First-principles data

NbW2Ta3 [P4/mmm, #123] was studied in PET-OMat-S (machine-learned potential), where its elastic constant C44 equals 41.25 GPa, its Poisson's ratio (Hill average) equals 0.395, its longitudinal speed of sound in a polycrystal equals 4.157 km/s, its transverse speed of sound in a polycrystal equals 1.734 km/s and its elastic Debye temperature equals 225.1 K. Within DFT-r2SCAN, Sn2Pd2Ba [C2/m, #12] (+1.6% axial strain in the [100] direction) is found to have a volume of 25.5 Å³ per atom. Within AM05, columbite-type magnesium metaniobate is found to have a calculated band gap of 3.67 eV. When it is measured, the optical gap is 4.2 eV (single crystal, 15 K, optical absorption edge). LiAgTe [F-43m] was studied in DFT-r2SCAN, where its volume equals 22.9 Å³ per atom. Within vdW-DF3-opt2, Re3HfS6Te2 [P3m1, #156] is found to have a volume of 20.1 Å³ per atom. Within PET-OMAD-S (machine-learned potential), HgSnS2 [R3m, #160] is found to have a bulk modulus of 41 GPa. Sn2GeSi2 [R-3m, #166] was studied in DFT-PBEsol, where its bulk modulus equals 59 GPa. InZr4AlC2 [P-6m2, #187] (in the unit cell of MgZr4InC2) was studied in DFT-PBEsol, where its resistivity from phonons at 300 K (in the basal plane) equals 13.77 μΩ cm, its resistivity from phonons at 300 K (along c) equals 86.71 μΩ cm, its electron-phonon coupling constant λ equals 0.206 and its electrons' mean free path at 300 K equals 12.18 nm. Within RPA@r²SCAN, In2ScGaN4 [Cmmm, #65] is found to have a formation energy of -0.43 eV per atom. Within DFT-HSE06, Au2AsPO8 [C2] is found to have a calculated smallest direct gap of 3.623 eV. NiPdGe [P4/nmm, #129] (under biaxial strain of +0.75% in the (110) plane) was studied in DFT-r2SCAN (remark: without LO-TO splitting), where its highest zone-center phonon frequency equals 292 cm⁻¹. Within rVV10, SnHfSe2Te2 [P-3m1, #164] (remark: without LO-TO splitting) is found to have a highest zone-center phonon frequency of 223 cm⁻¹. Within DFT-HSE06, Zr2NbC [Cmcm, #63] is found to have a calculated band gap of 0.00 eV. NiCoFe3 [Cmcm, #63] was studied in vdW-DF-cx, where its net magnetic moment equals 1.92 μB per atom. AuTa4C2P [P-6m2, #187] was studied in DFT-r2SCAN, where its density of states within about 0.2 eV of the Fermi level equals 0.360 states/eV per atom. PbSeS [Ima2, #46] was studied in DFT-r2SCAN, where its density equals 6.891 g/cm³, its mean distance to the nearest neighbour equals 2.516 Å, its lattice constant a equals 7.678 Å, its lattice constant b equals 6.361 Å, its lattice constant c equals 6.280 Å and its mean distance from Se to its nearest neighbour equals 2.234 Å. Al3InP3Sb [R3m, #160] was studied in DFT-PBEsol, where its bulk modulus equals 71 GPa. Within rVV10, C40 vanadium disilicide is found to have a density of states within about 0.2 eV of the Fermi level of 0.593 states/eV per atom. PdGa5Nb2 [C222, #21] was studied in r²SCAN+SOC, where its density of states within about 0.4 eV of the Fermi level equals 0.478 states/eV per atom and its energy of mixing from NbPd3 and NbGa3 in the I4/mmm structure equals 15.58 meV/atom. Ru3Ta2 [Fmmm, #69] was studied in SCAN+rVV10, where its calculated band gap equals 0.00 eV. Within vdW-DF3-opt2, Al5As4Sb [Imm2] is found to have a formation energy of -0.44 eV per atom. Within DFT-HSE06, CoNiS2 [P-4m2, #115] (+0.5% axial strain in the [100] direction) is found to have a net magnetic moment of 0.25 μB per atom. Within PET-OMat-S (machine-learned potential), BiScO4 [C2/c, #15] (remark: without LO-TO splitting) is found to have a highest zone-center phonon frequency of 600 cm⁻¹. Within GW (G₀W₀@r²SCAN), wurtzite MgSe [P63mc] (+2% biaxial strain in the (0001) plane, other dimensions held) is found to have a calculated smallest direct gap of 4.222 eV. As measured, unstrained MgSe (zincblende, F-43m) has a band gap of 4.0 eV. CsCu2BiCl6 [R-3] (-3% uniaxial strain along [0001], other dimensions held) was studied in DFT-PBEsol, where its lowest optical phonon at the zone centre (negative if imaginary) equals 15.80 cm⁻¹, its mean electronic relative permittivity equals 3.722, its long-wavelength refractive index (mean over directions) equals 1.929 and its birefringence (extraordinary less ordinary index) equals -0.364. Within rev-vdW-DF2, ZrHf3Se5Te3 [P3m1, #156] (remark: doubtful: it includes the strain energy of another functional's geometry) is found to have a formation energy of -1.21 eV per atom. AlHI [Immm, #71] was studied in DFT-PBEsol (remark: doubtful), where its static dielectric constant equals 42.7. In2Sc2LaN5 [Imm2, #44] (in the unit cell of YSc2In2N5) was studied in HISS+SOC, where its calculated smallest direct gap equals 2.377 eV. Within DFT-r2SCAN, MgPb2N6C6O6 [R-3, #148] (in the unit cell of Ba2MgN6C6O6) is found to have a lowest optical phonon at the zone centre (negative if imaginary) of 34.38 cm⁻¹. Pd2PtAu [P4/mmm] was studied in DFT-r2SCAN, where its density of states within about 0.2 eV of the Fermi level equals 1.470 states/eV per atom and its mean Fermi velocity equals 2.697 10⁵ m/s. Within DFT (LDA), CuRbS [P63/mmc, #194] is found to have a mean electron effective mass of 0.14 electron masses. Within DFT-HSE06, NbTa4TiC6 [P3m1, #156] is found to have a calculated band gap of 0.00 eV.